RbTlBr3 [P-1] | r2SCAN+rVV10 | energy above the convex hull of competing phases 89 meV atom⁻¹
As1 Lu2 O2 [I4/mmm, #139], spin-restricted | r²SCAN | volumetric mass density 8.92 g/cm3 | cohesive energy (E_coh) 6.33 eV atom⁻¹ | DOS at EF 0.14 per eV per atom
H1 Na1 O1 [Amm2, #38] | r2SCAN+rVV10 | calculated minimum direct energy gap 4.07 eV
RbBrCl [I4/mmm] | r2SCAN+rVV10 | volumetric mass density 3.15 g/cm3 | energy above the convex hull of competing phases 8 meV atom⁻¹ | cohesive energy (E_coh) 2.74 eV atom⁻¹
TlIrTeCl2 [Pnma] | HSE06 | calculated minimum direct energy gap 2.45 eV
O2 Te1 [Fm-3m, #225] | r2SCAN+D4 | volumetric mass density 7.03 g/cm3 | energy above the convex hull of competing phases 423 meV atom⁻¹ [measured: O2 Te1 (paratellurite, P41212): density = 6 g/cm³ (293 K)]
Mn1 Mo1 O4 [F-43m, #216] | r2SCAN+U | formation energy from the elements -1.98 eV atom⁻¹ [measured: Mn1 Mo1 O4 (C2/m): formation enthalpy = -1192 kJ/mol (298 K)]
Hf2 N2 Nb1 [I4/mmm, #139] | r²SCAN | magnetic moment per atom 0.00 μ_B/atom
BaTiO3 [P41] | r²SCAN | formation energy from the elements -3.41 eV atom⁻¹ [measured: BaTiO3 (P4mm): formation enthalpy = -1659.8 kJ/mol (298 K)]
Ca1 F6 U1 [P21/m, #11] | r²SCAN | V/N 12.9 Å^3/atom
Mn1 Si1 Y1 [P4/nmm, #129] | r²SCAN | calculated energy gap 0.00 eV
Ba1 La1 Mn1 O4 [P4/nmm, #129] | r2SCAN+U+rVV10 | max. atomic moment 3.49 μB | saturation magnetic polarisation Js 0.46 T | magnitude of the spin polarization at the Fermi level 100 % | energy by which FM order is favored over the best competing order 5 meV per magnetic atom
Ba3 Dy4 O9 [P3, #143] | r²SCAN | V/N 17.1 Å^3/atom [measured: Ba3 Dy4 O9 (R3): volume = 17.13 Å³/atom (diffraction)]
CsMnBi [P4/nmm] | r2SCAN+rVV10 | max. atomic moment 4.38 μB | saturation magnetic polarisation Js 0.00 T | energy by which FM order is favored over the best competing order -202 meV per magnetic atom [measured: ordered moment = 4.33 μB (powder, for Mn, 8.5 K, neutron diffraction)]
Sn5 Sr3 [Cmcm, #63] | r²SCAN | volumetric mass density 5.59 g/cm3 | energy above the convex hull of competing phases 13 meV atom⁻¹ | cohesive energy (E_coh) 3.34 eV atom⁻¹ | DOS at EF 0.41 per eV per atom
Cs1 La1 O4 Ti1 [P4/nmm, #129] | HSE06 | calculated energy gap 4.04 eV
Mg2 Pb1 Rh1 [Fm-3m, #225] | r²SCAN | magnetic moment per atom 0.00 μ_B/atom
Cl6 Li1 Tl2 Y1 [Fm-3m, #225] | HSE06 | calculated minimum direct energy gap 5.32 eV | volumetric mass density 4.31 g/cm3 | energy above the convex hull of competing phases 9 meV atom⁻¹ [measured: Cl6 Li1 Tl2 Y1 (phase not stated): density = 4.58 g/cm³ (single crystal, 1% Ce-doped)]
Cd1 Cl3 K1 [R-3, #148] | G0W0@r2SCAN | offset of the lowest direct bandgap above the fundamental bandgap in one-shot GW before excitonic corrections 0.06 eV
Mn3 Ni1 O8 Zn1 [P1, #1] | GGA-PBE | formation energy from the elements -1.49 eV atom⁻¹
4H-GaP [P63mc, #186] | r2SCAN+rVV10 | V/N 20.1 Å^3/atom [measured: GaP (F-43m): volume = 20.24 Å³/atom (diffraction)]
Pd1 Ru1 Sn2 Ta2 [I-42d, #122] | GGA-PBE | formation energy from the elements -0.24 eV atom⁻¹
Rh5 Sm1 [P6/mmm, #191] | GGA-PBE | bulk modulus B 178 GPa
Au3 Bi2 K3 [R-3m, #166] | a learned potential, harmonic, on a structure that the potential relaxed and DFT didn't | lowest zone-center optical phonon frequency (MLIP, imaginary shown as negative) 37 cm^-1 | ML-potential frequency of the top Gamma-point phonon excluding the LO shift 164 cm^-1 | lowest cell-doubling zone-boundary phonon frequency (MLIP, imaginary modes shown as negative) 19 cm^-1 | MLIP minimum phonon frequency ω_min (negative if imaginary, otherwise 0) 0 cm^-1 | phonon ω_max (MLIP) 169 cm^-1 | ⟨ωph⟩ (ML potential) 85 cm^-1